DFT (LDA) gives diarsenic trioxide [R3m] (-3% strain along the [1-100] axis, no transverse cell relaxation) (remark: doubtful: it relaxed to a cell whose proportions differ from the given one's by over 8%) an electron band mass of 0.85 m0.
In experiments on unstrained SeO2 (P42/mbc), the volume is 14.75 Å³/atom (286 K, diffraction). PET-OMat-S+D3(BJ) (machine-learned potential) gives downeyite (selenium(IV) oxide) (-1.2% axial strain in the [100] direction) a volume of 15.0 Å³/atom.